We ran LDA+U on La3VO6 (P-62m) and found that its largest atomic spin magnetic moment is 1.776 Bohr magnetons.

When a neutral O vacancy (next to 4 Pb) in PbZnO2 (P4/nmm) (32-atom cell, from the pure elements) is calculated with TPSS (remark: doubtful: it includes the strain energy of another functional's geometry), the formation enthalpy is 3.50 eV.

We ran LAK on a hexagonal MgLiP(10-10) slab (P-62m) (17.0 Å film) and found that its electron affinity is 3.03 eV.

When monoclinic Ni3Al4 (C2/m) is calculated with AM05, the N(E) within ~0.2 eV of EF is 0.495 states/eV per atom.

We ran PBEsol on rhombohedral Tl3AsSe3 (R3m) and found that its mean atomic volume is 27.8 A^3/atom. When it is measured, the volume is 28.50 Å³/atom (diffraction).

We ran LDA on a sheet of 3R-MoSe2 (R3m) (1 layer) and found that its energy of cleavage is 0.24 J/m2.

When neutral Sc(Al) (site 2 of 2) in trigonal ScGa3Al2N6 (P3m1) (36-atom cell, from the pure elements) is calculated with RPBE (remark: doubtful: it includes the strain energy of another functional's geometry), the formation enthalpy is -0.18 eV.

We ran PBEsol on a MnP-type NiSi(001) slab (Pnma) (13.8 Å film) and found that its average nearest-neighbour interatomic distance is 2.261 Å, its film thickness measured between the outermost atomic centers is 12.34 Å and its shortest interatomic distance is 2.224 Å.

We ran MEAM (force field) on a neutral Al vacancy in hcp Al (P63/mmc) (48-atom cell, from the pure elements) and found that its formation enthalpy is 0.65 eV. Experimentally, Al (fcc, Fm-3m) has a vacancy formation energy of 0.67 eV (weighted average of published experiments).

We ran PBEsol on triclinic ordered K2Se1.5S1.5 (P1) and found that its incompressibility is 17 GPa.

We ran PBEsol on neutral Cu(Zn) in trigonal CuZnS2 (P3m1) (under +2% of biaxial strain in the (0001) plane, 36-atom cell, from the pure elements) and found that its formation enthalpy is 1.31 eV.

When rhombohedral Ba4Ti3SnO12 (R3m) is calculated with MACE-MPA-0 (machine-learned potential), the formation energy per atom is -3.00 eV/atom.

When a tetragonal SnF2(001) slab (P4_12_12) (10.6 Å film) is calculated with PBE, the electron affinity is 2.32 eV.

We ran r2SCAN on rhombohedral BaPb3 (R-3m) and found that its N(E) within ~0.4 eV of EF is 0.478 states/eV per atom.

We ran HSE03 on 4H-SiC (P63mc) (under -0.75% of biaxial strain in the (0001) plane) and found that its calculated max. energy gap near EF is 2.866 eV and its calculated HOMO-LUMO gap is 2.866 eV. Experimentally, unstrained SiC (4H, P63mc) has a band gap of 3.25 eV (298 K).

We ran PBEsol on Mn(Ag) in tetragonal Na4Ag4SeSTe2 (I4mm) (1 in 8) (remark: doubtful: the moment doesn't fit the electron count, so bands are partly filled on this k-mesh) and found that its net μ_spin per cell is 4.74 Bohr magnetons and its largest atomic spin magnetic moment is 3.920 Bohr magnetons.

When Cd(Pd) in tetragonal Pd2Si (I4/mmm) (under +1.5% of biaxial strain in the (001) plane, 1 in 16) is calculated with PBEsol, the N(E) within ~0.4 eV of EF is 0.475 states/eV per atom.

We ran rev-vdW-DF2 on Ge(As) in lautite (CuAsS) (1 in 8) and found that its N(E) within ~0.4 eV of EF is 0.191 states/eV per atom.

When a trigonal ordered Sn1.5Ge0.5C(11-20) slab (P3m1) (3.8 Å film) is calculated with r2SCAN, the calculated energy band gap is 0.82 eV.

We ran PBE on the (010) surface of Ge4S2SeTe (Cm) (7.9 Å film) and found that its ionization potential is 4.94 eV.

We ran optB88-vdW on an orthorhombic Ag2CuSn(100) slab (Pmn2_1) (6.9 Å film) and found that its work function Φ is 4.49 eV.

When neutral V(Sc) in trigonal Sc3AlIn2N6 (P31m) (36-atom cell, from the pure elements) is calculated with PET-OMat-S (machine-learned potential), the formation enthalpy is 9.81 eV.

We ran r²SCAN+D3(BJ) on a (10-10) film of GaN (about 11 Å thick, with In for the outermost Ga) and found that its electron affinity is 4.27 eV.

We ran PET-OMat-S (machine-learned potential) on I(S) (next to 1 Cd and 3 Hg) in rhombohedral ordered Cd0.5Hg0.5S (R3m) (1 in 14) and found that its substitutional energy is -0.03 eV.